DFT results

Task: estimate the HSE06+D3 result for TlBi2O2Cl5 (Cc).
Answer: computed smallest direct band-gap energy E$_g$,dir 2.67 eV and theoretical density 6.32 g/cm³

Task: estimate the HSE result for TiOBr2 (Imm2).
Answer: computed smallest direct band-gap energy E$_g$,dir 2.71 eV

Task: estimate the HSE result for ilmenite AgSbO$_3$.
Answer: computed smallest direct band-gap energy E$_g$,dir 1.85 eV
In the lab, AgSbO3 (Fd-3m) shows an optical gap of 2.3 eV (at room temperature, by spectroscopic ellipsometry, on a polished pressed pellet).

Q: What does HSE give for YAgTe2 (P-421m)?
A: The computed smallest direct band-gap energy E$_g$,dir is 1.48 eV.

Q: What does HSE give for PtS$_6$Cl$_2$ (#14)?
A: The computed smallest direct band-gap energy E$_g$,dir is 2.85 eV.

Q: What does HSE give for ZnBe$_2$O$_3$ (#36)?
A: The computed smallest direct band-gap energy E$_g$,dir is 5.79 eV.

Task: estimate the HSE result for K$_3$BiO$_4$ (#13).
Answer: computed smallest direct band-gap energy E$_g$,dir 2.72 eV

Q: What does HSE give for In$_2$Ti$_2$O$_7$ (#227)?
A: The computed smallest direct band-gap energy E$_g$,dir is 2.25 eV.

Task: estimate the HSE result for α-CsPbI$_3$ (#221).
Answer: computed smallest direct band-gap energy E$_g$,dir 1.76 eV

Q: What does HSE give for K$_2$HgO$_2$ (#139)?
A: The computed smallest direct band-gap energy E$_g$,dir is 3.69 eV.

Q: What does HSE give for Cs$_3$ScICl$_5$ (#9)?
A: The computed smallest direct band-gap energy E$_g$,dir is 4.78 eV.

Q: What does HSE give for SbPO$_4$ (#15)?
A: The computed smallest direct band-gap energy E$_g$,dir is 4.21 eV.

Q: What does r²SCAN give for AlWO$_4$ (#12) (nonmagnetic calculation)?
A: The computed smallest direct band-gap energy E$_g$,dir is 1.45 eV.

Q: What does HSE give for CsScO$_2$ (#166)?
A: The computed smallest direct band-gap energy E$_g$,dir is 4.08 eV.

Q: What does HSE give for SiSeS (I212121)?
A: The computed smallest direct band-gap energy E$_g$,dir is 3.49 eV.

Q: What does HSE give for Li$_2$MgGeO$_4$ (#91)?
A: The computed smallest direct band-gap energy E$_g$,dir is 6.35 eV.
In the lab, Li2MgGeO4 (orthorhombic Pmn2_1, Pmn21) shows a band gap of 5.47 eV (powder, 300 K, diffuse reflectance spectroscopy).